{"compound": "Ti2GaAl3", "space_group": "R-3m", "method": "AM05", "mean atomic volume [Å3/atom]": 15}
{"compound": "MnFe8Ni3", "space_group": "Pmmm", "system": "at 2.5 GPa", "method": "PBEsol", "calculated E_g [eV]": 0.0}
{"compound": "W4Se3Te5", "space_group": "Cm", "method": "HSE06", "calculated E_g [eV]": 1.2}
{"compound": "Hf2TaSe6", "space_group": "R-3", "system": "+1.6% biaxial strain in the (0001) plane, other dimensions held", "method": "OFR2", "DOS within ~0.2 eV of E_F [states/eV per atom]": 0.470}
{"compound": "Sc3IrO6", "space_group": "R-3", "system": "+1% biaxial strain in the (0001) plane", "method": "PBEsol", "calculated E_g [eV]": 2.0}
{"compound": "Ru7Cu", "space_group": "Fm-3m", "method": "PBEsol+DMFT", "maximum long-time d-shell magnetic moment in the paramagnetic phase [μB]": 0.271, "maximum instantaneous local moment of a d shell [μB]": 1.610, "m*/m_band": 1.338}
{"compound": "Ta2MoOs", "space_group": "Fm-3m", "system": "on the lattice of Ta2MoFe", "method": "r2SCAN", "DOS within ~0.2 eV of E_F [states/eV per atom]": 0.242, "mean magnitude of the group velocity on the Fermi surface [10⁵ m/s]": 5.356, "G_VRH [GPa]": 171.5, "polycrystalline Young's modulus (Hill) [GPa]": 442.7, "second-order elastic constant C11 [GPa]": 638.5, "second-order elastic constant C44 [GPa]": 147.7}
{"compound": "Nb2Ir3Co3", "space_group": "P-6m2", "method": "PET-OMat-S (machine-learned potential)", "lowest zone-center optical phonon frequency (negative if imaginary) [cm-1]": 109.8}
{"compound": "ethenetetracarbonitrile", "space_group": "P-43m", "method": "rVV10", "speed of sound (shear waves, polycrystal) [km s⁻¹]": 10.10, "Θ_D (elastic) [K]": 1753}
{"compound": "Al4N3P", "space_group": "Cm", "method": "MS-B86bl", "formation energy [eV atom⁻¹]": -0.9}
{"compound": "YAlCO", "space_group": "R-3m", "method": "r2SCAN", "electron effective mass [m₀]": 0.39}
{"compound": "Pd5AuCd2", "space_group": "I4/mmm", "method": "PBEsol", "mean atomic volume [Å3/atom]": 16}
{"compound": "Pt3Ge", "space_group": "I4/mcm", "system": "at 3 GPa", "method": "OFR2", "remark": "doubtful: the average over energy may be far from the value at the Fermi level itself, and can even change the other way", "DOS within ~0.2 eV of E_F [states/eV per atom]": 0.252}
{"compound": "Lu5Se4P", "space_group": "I4/mmm", "method": "SevenNet-l3i5 (machine-learned potential)", "formation energy [eV atom⁻¹]": -1.6}
{"compound": "Fe2Co", "space_group": "P-3m1", "method": "WC", "DOS within ~0.2 eV of E_F [states/eV per atom]": 0.730, "mean magnitude of the group velocity on the Fermi surface [10⁵ m/s]": 3.827, "spin polarisation near the Fermi level [%]": -35.60, "largest on-site spin moment [μB]": 2.518}
{"compound": "CrRhF6", "space_group": "P-31c", "method": "HSE06", "calculated E_g [eV]": 3.7}
{"compound": "AlB2-type niobium diboride", "space_group": "P6/mmm", "system": "+3.6% biaxial strain in the (10-10) plane, other dimensions held", "method": "SG4", "DOS within ~0.2 eV of E_F [states/eV per atom]": 0.381, "mean magnitude of the group velocity on the Fermi surface [10⁵ m/s]": 7.529, "ΔE vs. the undeformed cell [meV atom⁻¹]": 49.35, "average in-plane stress (tensile positive) [GPa]": 22.48}
{"compound": "MnFe2Pt2Ni5", "space_group": "P4mm", "method": "r2SCAN+rVV10", "DOS within ~0.2 eV of E_F [states/eV per atom]": 0.946, "spin polarisation near the Fermi level [%]": -62.87, "largest on-site spin moment [μB]": 3.645}
{"compound": "FeZn7", "space_group": "Fm-3m", "method": "PBEsol", "net magnetization [μB per atom]": 0.2}
{"compound": "AuRhS2", "space_group": "P2/c", "system": "on the lattice of AuCoS2", "method": "PBEsol", "nearest-neighbor distance averaged over all atoms [Å]": 2.252, "mean bond length between the Rh site and its 6 nearest neighbours [Å]": 2.282}
{"compound": "Ca3GeO", "space_group": "Imma", "method": "HSE06", "mean atomic volume [Å3/atom]": 21, "expt.": "Ca3GeO (Pm-3m): volume = 21.14 Å³/atom (diffraction)"}
{"compound": "PtNi3", "space_group": "I4/mmm", "method": "r2SCAN+rVV10", "mean atomic volume [Å3/atom]": 12}
{"compound": "CuPtAgAl", "space_group": "F-43m", "method": "PET-OMat-S (machine-learned potential)", "remark": "without LO-TO splitting", "highest optical phonon frequency at Γ [cm-1]": 211}
{"compound": "W8Pt", "space_group": "I4/mmm", "method": "r2SCAN+rVV10", "formation energy [eV atom⁻¹]": 0.1}